{"formula": "NaMn3ZnAs3", "sg": "R-3m", "xc": "DFT (r2SCAN)", "crystallographic density Dx [g/cc]": 5.12, "E_hull (compound itself excluded from the hull) [meV/atom]": 122, "cohesive energy [eV/atom]": 2.96, "DOS at the Fermi level [per eV per atom]": 0.09}
{"formula": "cotunnite-type barium bromide", "xc": "DFT (PBE)", "crystallographic density Dx [g/cc]": 4.64, "E_hull (compound itself excluded from the hull) [meV/atom]": 18, "cohesive energy [eV/atom]": 3.79, "observed": "density = 4.781 g/cm³ (C23), cohesive energy = 3.97 eV per atom"}
{"formula": "Ni11Fe4S16", "sg": "P3m1", "xc": "DFT (r2SCAN)", "maximum local magnetic moment [μB]": 3.49, "μ0M [T]": 0.30, "magnitude of the spin polarisation of the Fermi-level density of states [%]": 73, "energetic preference for ferromagnetism over the lowest-lying alternative ordering [meV per magnetic atom]": 21}
{"formula": "Fe2VO5", "sg": "Cmc21", "xc": "r2SCAN+U", "crystallographic density Dx [g/cc]": 4.48, "E_hull (compound itself excluded from the hull) [meV/atom]": 44}
{"formula": "YIrPtSi2", "sg": "P4/nmm", "xc": "DFT (r2SCAN)", "magnetization M [μB per atom]": 0.00}
{"formula": "RhPd2Be2", "sg": "I4/mmm", "xc": "DFT (r2SCAN)", "ΔHf [eV/atom]": -0.54}
{"formula": "LuRh6SbAs3", "sg": "P-6m2", "xc": "DFT (PBEsol)", "atomic volume [Å^3/atom]": 15.8}
{"formula": "cubic cadmium telluride", "sg": "F-43m", "xc": "HSE06+D3", "calculated energy gap [eV]": 1.67, "observed": "band gap = 1.5 eV (sphalerite, at Γ)"}
{"formula": "Li4GeO4", "sg": "Cmcm", "xc": "an optimally tuned hybrid (PBE-based)", "short-range HFX fraction αSR (tuned) [%]": 32.7, "quadratic spread of the Wannier function used to tune the functional [Å²]": 0.90}
{"formula": "CsSH (cesium hydrosulfide)", "sg": "Pmc21", "xc": "DFT (r2SCAN)", "ΔHf [eV/atom]": -0.94, "observed": "CsSH (Pm-3m): formation enthalpy = -263 kJ/mol (298 K)"}
{"formula": "GaCrWO6", "sg": "Cmmm", "xc": "r2SCAN+U", "maximum local magnetic moment [μB]": 2.39, "μ0M [T]": 0.00, "energetic preference for ferromagnetism over the lowest-lying alternative ordering [meV per magnetic atom]": -10}
{"formula": "B1 sodium chloride", "xc": "DFT (PBE)", "compression modulus [GPa]": 24, "observed": "bulk modulus = 25.2 GPa (single crystal, 310 K, from single-crystal elastic constants)"}
{"formula": "Ag2V2O7", "sg": "C2/m", "xc": "DFT (r2SCAN)", "maximum local magnetic moment [μB]": 0.35, "μ0M [T]": 0.00, "energetic preference for ferromagnetism over the lowest-lying alternative ordering [meV per magnetic atom]": -29}
{"formula": "KBiP2Se6", "sg": "P21", "xc": "r2SCAN+rVV10", "atomic volume [Å^3/atom]": 27.0, "observed": "volume = 27.13 Å³/atom (diffraction)"}
{"formula": "CdZn7", "sg": "P-6m2", "xc": "DFT (r2SCAN)", "atomic volume [Å^3/atom]": 15.8}
{"formula": "YAlSi", "sg": "Cmcm", "xc": "DFT (r2SCAN)", "crystallographic density Dx [g/cc]": 4.07, "cohesive energy [eV/atom]": 4.79, "DOS at the Fermi level [per eV per atom]": 0.278}
{"formula": "CrUO6", "sg": "I-4", "xc": "r2SCAN+U", "ΔHf [eV/atom]": -2.37}
{"formula": "Cu2MgO4", "sg": "R-3m", "xc": "DFT (r2SCAN)", "atomic volume [Å^3/atom]": 9.9}
{"formula": "double perovskite Ba2YSbO6", "sg": "Fm-3m", "xc": "DFT (r2SCAN)", "crystallographic density Dx [g/cc]": 6.44, "cohesive energy [eV/atom]": 5.73}
{"formula": "Ra2TiTaO6", "sg": "Fm-3m", "xc": "hybrid DFT (HSE06)", "magnetization M [μB per atom]": 0.00}
{"formula": "Mg5PbBi2", "sg": "P-3m1", "xc": "DFT (r2SCAN)", "crystallographic density Dx [g/cc]": 5.51, "E_hull (compound itself excluded from the hull) [meV/atom]": 36, "cohesive energy [eV/atom]": 2.22, "DOS at the Fermi level [per eV per atom]": 0.03}
{"formula": "CeRuSn", "sg": "C2/m", "xc": "DFT (r2SCAN)", "magnetization M [μB per atom]": 0.00, "observed": "saturation moment per atom = 0.2367 μB (monoclinic CeCoAl-type 3c superstructure, single crystal, along c, 1.8 K, vibrating sample magnetometry)"}
{"formula": "Ac2CoMnO6", "sg": "C2/m", "xc": "PBE+U", "magnetization M [μB per atom]": 0.60}
{"formula": "GdMgAgZn", "sg": "F-43m", "xc": "DFT (PBE)", "ΔHf [eV/atom]": -0.32}
{"formula": "LiRh", "sg": "Pm-3m", "xc": "DFT (r2SCAN)", "crystallographic density Dx [g/cc]": 7.57, "cohesive energy [eV/atom]": 3.43, "DOS at the Fermi level [per eV per atom]": 0.889}
{"formula": "TiTaN2", "sg": "R-3m", "xc": "DFT (r2SCAN)", "calculated energy gap [eV]": 0.00}
{"formula": "CrWF6", "sg": "P312", "xc": "r2SCAN+U", "magnetization M [μB per atom]": 0.00}
{"formula": "NbIBr3", "sg": "P-1", "xc": "DFT (r2SCAN)", "ΔHf [eV/atom]": -0.93}
{"formula": "CsFeI4 (cesium tetraiodoferrate(III))", "sg": "I-4", "xc": "r2SCAN+U+rVV10", "magnetization M [μB per atom]": 0.00}
{"formula": "MnNiH", "sg": "P4/mmm", "xc": "DFT (r2SCAN)", "atomic volume [Å^3/atom]": 8.8}
{"formula": "LiMn2Ge", "sg": "F-43m", "xc": "DFT (PBE)", "crystallographic density Dx [g/cc]": 6.24, "E_hull (compound itself excluded from the hull) [meV/atom]": 61, "cohesive energy [eV/atom]": 3.41, "DOS at the Fermi level [per eV per atom]": 0.49}
{"formula": "BaSr2SnS4", "sg": "P4/mmm", "xc": "DFT (r2SCAN)", "ΔHf [eV/atom]": -1.90}